Task: estimate the HISS result for rhombohedral HgZn4S2Se3 [R3m].
Answer: calculated bandgap 2.29 eV

Q: What does HSE give for tetragonal Au3GaSb2 [I4/mmm] (on the lattice of Au3InSb2)?
A: The calculated bandgap is 0.00 eV.

Task: estimate the HSE result for orthorhombic AgSn [Cmcm].
Answer: calculated bandgap 0.00 eV

Task: estimate the GGA-PBEsol result for orthorhombic Al4P3Sb [Amm2] (+1% uniaxial strain along [100]).
Answer: calculated bandgap 0.42 eV

Q: What does QSGW give for KTaO3 [Pm-3m] (+2.4% uniaxial strain along [001])?
A: The calculated bandgap is 4.50 eV.
Experimentally, unstrained KTaO3 (Pm-3m) has a band gap of 3.5 eV (powder, diffuse reflectance).

Q: What does PBEsol+DMFT give for monoclinic SnMo2S5Se [Cm]?
A: The calculated bandgap is 0.00 eV.

Task: estimate the GGA-PBEsol result for triclinic GeO2 (germania) [P1].
Answer: calculated bandgap 3.62 eV
Measurements on GeO2 (rutile, P42/mnm) find a band gap of 4.6 eV.

Q: What does LDA+SOC give for Be5Ti [P6/mmm]?
A: The calculated bandgap is 0.00 eV.